{"compound": "ScGeNbO6", "space_group": "Pbcn", "method": "r²SCAN", "density [g/cm³]": 5.23, "cohesive energy [eV/atom]": 6.20}
{"compound": "IrSr3O5", "space_group": "C2/c", "method": "PET-OMat, harmonic, on a structure that the potential relaxed and DFT didn't", "lowest optical phonon at Γ (negative if imaginary) by a learned potential [cm⁻¹]": 56, "highest phonon at Γ without the LO shift by a learned potential [cm⁻¹]": 613, "lowest phonon among the waves that double the cell (negative if imaginary) by a learned potential [cm⁻¹]": 30, "most imaginary phonon (negative, or 0 if there is none) by a learned potential [cm⁻¹]": 0, "top of the phonon spectrum by a learned potential [cm⁻¹]": 613, "mean phonon frequency by a learned potential [cm⁻¹]": 259}
{"compound": "Cu2SrBa3Se4", "space_group": "I-42m", "method": "r²SCAN", "density [g/cm³]": 5.04, "energy above competing phases [meV/atom]": 175, "cohesive energy [eV/atom]": 4.31, "states at Fermi level [per eV per atom]": 0.21}
{"compound": "Al2V3O6", "space_group": "Fddd", "method": "r2SCAN+U", "shear modulus [GPa]": 111, "Young's modulus [GPa]": 276}
{"compound": "Sn2Pb2RbCs3", "space_group": "Cc", "method": "r2SCAN+rVV10", "net moment [μB per atom]": 0.00}
{"compound": "Be3HgO4", "space_group": "Pna2_1", "method": "r2SCAN+rVV10", "net moment [μB per atom]": 0.00}
{"compound": "ErCrCoSi2", "space_group": "Cmme", "system": "(100) surface", "method": "r²SCAN", "surface energy [J/m²]": 1.81}
{"compound": "Nb11B2N5", "space_group": "Pmn21", "method": "GGA-PBEsol", "volume [Å³ per atom]": 12.5}
{"compound": "Ti2BiO5", "space_group": "P-1", "method": "r2SCAN+U+rVV10", "volume [Å³ per atom]": 12.9}
{"compound": "In3La2N5", "space_group": "Cmc2_1", "method": "r²SCAN", "volume [Å³ per atom]": 17.0}
{"compound": "In4SbAs3", "space_group": "P-43m", "method": "r2SCAN+rVV10", "density [g/cm³]": 5.63, "energy above competing phases [meV/atom]": 18, "cohesive energy [eV/atom]": 3.12, "states at Fermi level [per eV per atom]": 0.00}
{"compound": "titanium dioxide", "space_group": "P4_2/n", "method": "HSE", "computed least direct gap [eV]": 5.15, "observed": "TiO2 (anatase, I41/amd): smallest direct gap 3.98 eV (experiment quoted from earlier work)"}